DFT results

Compound, Space group, Case, Method, Theoretical band-gap energy [eV], lab value
Ca-Sn compound Ca₃Sn, No. 176, -, hybrid DFT (HSE06), 0.00, -
strontium gold phosphide (SrAuP), No. 71, "(100) slab, film thickness 4.3 Å", DFT (r2SCAN), 0.71, -
Mg-Cu-In compound MgCu₂In, No. 225, "(110) slab, film thickness 11.1 Å", DFT (r2SCAN), 0.00, -
Cu8Si, I4/mmm, "(100) surface, 11.3 Å film", HSE12, 0.00, -
SrAuAs, I41md, "(110) surface, 7.7 Å film", HSE03, 0.63, -
Mo₂SeS₃, No. 6, -, rev-vdW-DF2, 0.80, "Mo2SeS3 (alloy, P63/mmc): optical gap = 1.79 eV (1 layer, photoluminescence)"
titanium silver telluride (Ti₃AgTe₆), No. 148, "(112̄0) slab, film thickness 9.8 Å", hybrid DFT (HSE06), 0.00, -
Zr-In-Sn compound ZrInSn, No. 63, "(001) slab, film thickness 10.4 Å", hybrid DFT (HSE06), 0.00, -
ZnTe, P63mc, "(10-10) surface, 7.4 Å film", DFT (r2SCAN), 1.87, bulk ZnTe (F-43m): band gap = 2.26 eV (298 K)
yttrium nickel germanide (YNiGe₂), No. 63, "(100) slab, film thickness 4.0 Å", hybrid DFT (HSE06), 0.00, -
Ag₂MgSiSSe₃, No. 8, "(010) slab, film thickness 4.1 Å", hybrid DFT (HSE06), 3.02, -
indium selenide (InSe₃), No. 1, "2D sheet, 2L", HSE06+D3, 1.61, -
Co-Pd-Ni compound CoPdNi₂, No. 119, "(100) slab, film thickness 7.1 Å", HISS, 0.00, -
Ta-W compound Ta₂W₃, -, "(001)-oriented slab, around 8 Å thick, {100} surface in the parent cubic setting", hybrid DFT (HSE06), 0.00, -
tolbachite (cupric chloride), -, "2D sheet, 2L", DFT (LDA), 0.30, -
K₂RbOCl, No. 127, -, hybrid DFT (HSE06), 2.11, -
Sr-La-Ag-In compound SrLaAgIn, -, "(110)-oriented slab, t ≈ 8 Å, outermost In atoms replaced with Zn", hybrid DFT (HSE06), 0.00, -
titanium gallium silicide (Ti₂GaSi₂), No. 12, -, DFT (r2SCAN), 0.00, -
potassium titanium sulfide (KTiS₂), No. 160, -, hybrid DFT (HSE06), 0.00, -
Pd-Cu compound Pd₂Cu, No. 139, -, MGGAC, 0.00, -
Zr-Cu-Sn compound ZrCu₂Sn, No. 194, "(101̄0) slab, film thickness 11.1 Å", HSE12s, 0.00, -
calcium gold bismuth selenide (CaAuBiSe₃), No. 11, -, HSEsol, 0.58, -
B2 AuSc, -, "(110) slab, film thickness 9.5 Å", HSEsol, 0.00, "bulk AuSc (CsCl type, Pm-3m): band gap = 0 eV (a metal, no gap)"
Zn₂Hg₂S₃Te, No. 156, -, r2SCAN+D4, 0.00, -